(116)-oriented As2CdSn2 surface (I41/amd) by r2SCAN+rVV10 → work function 4.84 eV
(131)-oriented N5OTi6 surface (C2/m) by DFT (r2SCAN) → work function 2.58 eV
Nb3Te (Pm-3n), (221) surface by DFT-LDA → work function 3.99 eV
(110)-oriented B2 CuSc surface by DFT (r2SCAN) → work function 3.60 eV
(111)-oriented GePdSc2 surface (Fm-3m) by DFT (r2SCAN) → work function 3.38 eV
(10-12)-oriented C3HfNb2 surface (P-3m1) by DFT (r2SCAN) → work function 3.50 eV
(0001)-oriented 2H-niobium diselenide surface by r2SCAN+rVV10 → work function 5.63 eV [measured: NbSe2 (P63/mmc): work function 5.9 eV]
(010)-oriented Fe13Ge2 surface (C2/m) by DFT (r2SCAN) → work function 4.67 eV
Mn5Fe (Cmmm), (010) surface by DFT (r2SCAN) → work function 4.04 eV
(104)-oriented Ta5W3 surface (P4/mmm) by DFT (r2SCAN) → work function 4.88 eV
(110)-oriented Bi2OSr3 surface (Cmcm) by DFT (r2SCAN) → work function 3.63 eV
La2Rh3Al5 (Ibam), (021) surface by DFT (r2SCAN) → work function 3.61 eV
Ti2NbMo2 (R-3m), (11-20) surface by DFT (r2SCAN) → work function 4.40 eV
(10-10)-oriented Bi3CuZr5 surface (P63/mcm) by r2SCAN+rVV10 → work function 4.08 eV
Cu2InSe2S (C2/m), (110) surface by DFT (r2SCAN) → work function 5.37 eV
(101)-oriented AuIn surface (Pnma) by RPBE → work function 3.92 eV
Sc16GaGe7Se32 (P-43m), (100) surface by DFT (r2SCAN) → work function 4.35 eV
(001)-oriented Ga3La3Ni2 surface (C2/m), nonmagnetic calculation by DFT (r2SCAN) → work function 2.80 eV
Hf2Al (I4/mcm), (111) surface by DFT (r2SCAN) → work function 3.99 eV
Pd3Pt2Sb (Cmmm), (010) surface by DFT (r2SCAN) → work function 4.55 eV
(11-20)-oriented Ag4LaMg6 surface (P-6m2) by DFT (r2SCAN) → work function 3.48 eV
(100)-oriented CTaTi surface (C2/m) by DFT (r2SCAN) → work function 4.82 eV
(110)-oriented D03 Ta3W surface by DFT (r2SCAN) → work function 4.83 eV
YCoSi2 (Cmcm), (110) surface, no spin by DFT (r2SCAN) → work function 3.26 eV
Fe6AlGe (P4/mmm), (112) surface by DFT (r2SCAN) → work function 4.68 eV
(10-17)-oriented CeN2Th surface (R-3m) by r2SCAN+rVV10 → work function 2.33 eV
(114)-oriented Ag4Al4Sc3 surface (Immm) by DFT (r2SCAN) → work function 3.98 eV
(001)-oriented N5Ti4 surface (I4/m) by DFT (r2SCAN) → work function 3.85 eV
(20-21)-oriented In3Sr surface (P63/mmc) by r2SCAN+rVV10 → work function 3.53 eV
(041)-oriented MgPtZn surface (Cmcm) by DFT (r2SCAN) → work function 3.94 eV
(01-12)-oriented Al2Mg2Ni7Pr surface (R-3m), nonmagnetic calculation by DFT (r2SCAN) → work function 4.34 eV
(10-12)-oriented Hf2IrMn3 surface (P63/mmc) by DFT (r2SCAN) → work function 3.77 eV